Calculated properties

SrCoZnGe2 in I-4m2 / r²SCAN with spin–orbit coupling / Co orbital moment for magnetization along [1 −1 0] 0.088 μ_B
Ag3AuZn2 in C2/m / r²SCAN / EFG V_zz (Au) 7.38 ×10²¹ V/m² / EFG asymmetry parameter η at the Au site 0.40 / magnitude of the Au quadrupole coupling constant 97.7 MHz / highest NQR transition frequency for Au 50.1 MHz
Ag2SiTe3 in Cc / r²SCAN+rVV10 / Ag a-axis RMS displacement at 298 K 0.222 Å / root-mean-square displacement of silver atoms along b at 298 K 0.186 Å / square root of the c-axis mean-square displacement (MSD) of Ag at 298 K 0.207 Å / Si a-axis RMS displacement at 298 K 0.124 Å / root-mean-square displacement of silicon atoms along b at 298 K 0.117 Å / square root of the c-axis mean-square displacement (MSD) of Si at 298 K 0.121 Å
ScCoRuSn in F-43m / r²SCAN / abs(m_spin) on Co (SOC) 1.00 μ_B
TiCo2Zn in Fm-3m / r²SCAN (remark: The state that began with all its spins parallel has lost its moments, and lies 40 meV per spin above this order in r2SCAN, which is far less than parallel spins do in the model. So its spins don't follow the model, and none of these values can be relied on) / mean spins by Hirshfeld partitioning (Co) 1.10 μB
AgSbTeO6 in P-31c / r²SCAN / Frohlich coupling strength for holes 3.99 / hole-polaron binding energy E_b 208 meV
Y3Pt2Ga9 in Immm / r²SCAN / EFG V_zz (Pt) -1.07 ×10²¹ V/m² / EFG asymmetry parameter η at the Pt site 0.13
AgMg3(CO3)4 in C2 / r²SCAN / rms atomic displacement of silver per Cartesian direction at 298 K 0.092 Å / rms atomic displacement of magnesium per Cartesian direction at 298 K 0.077 Å / rms atomic displacement of carbon per Cartesian direction at 298 K 0.074 Å / rms atomic displacement of oxygen per Cartesian direction at 298 K 0.092 Å
Ti4AuSiC2 in P-6m2 / r²SCAN / EFG V_zz (Au) -34.7 ×10²¹ V/m² / EFG asymmetry parameter η at the Au site 0.00 / magnitude of the Au quadrupole coupling constant 458 MHz / highest NQR transition frequency for Au 229 MHz
BiInO4 in P2/c, hole-type charge carriers / HSE06 with spin–orbit coupling / thermopower at 900 K for a doping level of 1e+18 cm⁻³ 410 μV K⁻¹ / thermopower at 900 K for a doping level of 1e+19 cm⁻³ 687 μV K⁻¹ / thermopower at 900 K for a doping level of 1e+20 cm⁻³ 496 μV K⁻¹ / thermopower at 900 K for a doping level of 1e+21 cm⁻³ 299 μV K⁻¹
Y4CTe2 in C2/m / r²SCAN+rVV10 / bare plasma frequency ω_pl 1.44 eV / root mean square (RMS) electron velocity on the Fermi surface 2.62 ×10⁵ m/s / figure of merit ρ_0λ 66.1 ×10⁻¹⁶ Ω m² / minimum plasma frequency 1.13 eV / ω_p,max 1.90 eV / electrical resistivity times electron mean free path (ρ·λ) for transport along the best axis 40.6 ×10⁻¹⁶ Ω m²
CsCaP3O9 in Pnma, temperature: 300 K / r²SCAN / lattice thermal conductivity along the b axis 0.93 W m⁻¹ K⁻¹ / lattice part of the thermal conductivity along c 0.86 W m⁻¹ K⁻¹
LaPt2AuSi in P4/nmm, 197Au Mössbauer resonance / r²SCAN / QS(Au) 0.58 mm/s / EFG V_zz (Au) 5.45 ×10²¹ V/m² / EFG asymmetry parameter η at the Au site 0.00
Zr4Ir in I4/m, 193Ir Mössbauer resonance / r²SCAN / QS(Ir) 1.53 mm/s / EFG V_zz (Ir) 9.89 ×10²¹ V/m² / EFG asymmetry parameter η at the Ir site 0.00
NiRh6Ir in C2/m / r²SCAN / EFG V_zz (Ir) -1.91 ×10²¹ V/m² / EFG asymmetry parameter η at the Ir site 0.93
Rb3Ti3O(PO4)3(P2O7) in Pca2_1, r2SCAN-optimized structure / G0W0@r²SCAN, plus r²SCAN's shift by spin-orbit coupling / calculated E_g^dir 5.04 eV; vs measured: band gap 3.54 eV (orthorhombic, UV-Vis diffuse reflectance)
VTeF2 in P2/c / r²SCAN / Neel temperature 63 K / T_MFA 151 K / θ_CW -102 K / bandwidth of the spin-wave dispersion 32 meV / maximum magnon propagation speed 11 km s⁻¹ / slowest magnon speed 2.6 km s⁻¹
GaAlS3 in Cc / r²SCAN / rms atomic displacement of gallium per Cartesian direction at 0 K 0.044 Å / rms atomic displacement of aluminum per Cartesian direction at 0 K 0.053 Å / rms atomic displacement of sulfur per Cartesian direction at 0 K 0.054 Å
Hf2Cu3Au in P4mm, 197Au Mössbauer resonance / r²SCAN / QS(Au) -0.41 mm/s / EFG V_zz (Au) -3.89 ×10²¹ V/m² / EFG asymmetry parameter η at the Au site 0.00
SrZr4(AsO4)6 in R-3, temperature: 300 K / r²SCAN / a-axis phonon thermal conductivity κ_ph 1.0 W m⁻¹ K⁻¹ / lattice thermal conductivity along the b axis 1.0 W m⁻¹ K⁻¹ / lattice part of the thermal conductivity along c 1.1 W m⁻¹ K⁻¹
Cd4Te3Se in R3m, Cd-site Mn (Mn_Cd), 3a site (0, 0, 0.74), most favorable growth conditions for the defect / r²SCAN+rVV10 with HSE06 band edges / energy of formation for net charge 0 with the electron chemical potential at the VBM 0.27 eV
Hf3VS8 in C2/m / r²SCAN+rVV10 / hafnium 5d occupation number per atom 2.6 / vanadium 3d occupation number per atom 3.5 / centre of gravity of the occupied V 3d states with respect to the Fermi energy -2.42 eV / sulfur 3p occupation number per atom 4.5 / centre of gravity of the occupied S 3p states with respect to the Fermi energy -2.58 eV
HgP2 in Pna2_1 / HSE06 with spin–orbit coupling / intrinsic Seebeck coefficient at 900 K 27 μV K⁻¹
glassy Ge–Sb–Se–S (10 at.% Ge, 25 at.% Sb, 51.4 at.% Se and 13.7 at.% S) / a learned potential / ⟨r⟩ 2.525